Computed values

Q: What does GGA-PBE give for tungsten phosphide (WP) in P-6m2, #187 (remark: without LO-TO splitting)?
A: The highest zone-center phonon is 397 cm-1.

Task: estimate the RPBE+D3 result for wurtzite aluminum antimonide (remark: without LO-TO splitting).
Answer: highest zone-center phonon 321 cm-1
Measurements on AlSb (F-43m) find a highest zone-centre phonon of 319 cm⁻¹ (infrared reststrahlen reflectivity).